1. BaPbI, neutral missing lead atom in a sheet, 24-atom supercell: HSEsol (remark: doubtful) net magnetic moment of the simulation cell (spin only) 2 μ_B
2. filled beta-Mn-type Mo3Ni2N: DFT (r2SCAN) a 6.609 Å [lab value: a = 6.634 Å (synchrotron powder X-ray diffraction)]
3. CoCrO4 (space group No. 63): DFT-PBEsol (remark: doubtful) average volume per atom 10.4 Å³ per atom [lab value: volume = 11.92 Å³/atom (diffraction)]
4. InSiTe3, Ga substituting for In in a sheet, 1 in 6: sX-LDA calculated maximum gap around the Fermi energy 1.006 eV, calculated energy gap between occupied and unoccupied states 1.006 eV